- HgAg2SiSe3Te (Cm), biaxial ε_∥ = -0.75%, (010) plane: HSE06 volume per atom 27.1 Å^3/atom
- CSe2 (P42/mnm): LDA electron effective mass m* 1.12 m_e
- Mn2V3GaS8 (R-3m): PBEsol (remark: not the ground state) volume per atom 17.9 Å^3/atom
- Ni-Cu compound Ni5Cu (P-6m2), ε_biax = +1.5% in the (0001) plane, all other strains zero: r2SCAN magnetic moment 0.59 μ_B/atom
- titanium molybdenum aluminum carbide TiMo2AlC2 (P63/mmc): r2SCAN bulk modulus B 233 GPa
- Ba2Ag2HfS5 (C2/m): HSE06 calculated smallest valence-to-conduction band gap at the same k-point 1.623 eV
- N (P63/mmc), biaxial ε_∥ = +1%, (0001) plane: rev-vdW-DF2 (remark: doubtful: two programs disagree under rev-vdW-DF2) volume per atom 22.3 Å^3/atom
- Cd5Hg3S7Se (P3m1): r2SCAN hole effective mass (harmonic mean over directions) 0.226 m_e
- Ba-Cu-Zn-Al compound BaCuZnAl (R3m): HSE06 N(E) within ~0.2 eV of E_F 0.411 states/eV per atom, average v_F 5.919 10⁵ m/s
- silver tin antimonide AgSnSb (F-43m): PBEsol ΔE_f 0.03 eV per atom
- MgGeTeO6 (P312): PBEsol volume per atom 10.9 Å^3/atom
- CuGeO3 (P21/c), biaxial ε_∥ = +1.5%, (001) plane: r2SCAN volume per atom 10.5 Å^3/atom; vs experiment: unstrained CuGeO3 (Pmma): volume = 11.95 Å³/atom (diffraction)
- Ta-Rh compound Ta5Rh (C2/m): MACE-MPA-0 (machine-learned potential) bulk modulus B 241 GPa
- CdSn2O2Cl2 (C2/m): rev-vdW-DF2 ΔE_f -1.35 eV per atom
- Zn3Mg3S4Se2 (P3m1), uniaxial [1-100] strain of +1%: PET-MAD-S 1.6 (machine-learned potential) strain energy 0.460 meV per atom, uniaxial stress (tension positive) 0.681 GPa
- Fe-Pd compound FePd (Pm-3m): MACE-MPA-0 (machine-learned potential) (remark: not the ground state) elastic tensor component C11 97.25 GPa, elastic tensor component C12 172.5 GPa, elastic tensor component C44 92.27 GPa